First-principles data

formula, space group, theory, remark, highest zone-center phonon frequency [cm-1], experiment
1T'''-MoS2, P31m, r2SCAN+D4, without LO-TO splitting, 476, "MoS2 (P63/mmc): highest zone-centre phonon = 470 cm⁻¹ (300 K, infrared reflectivity)"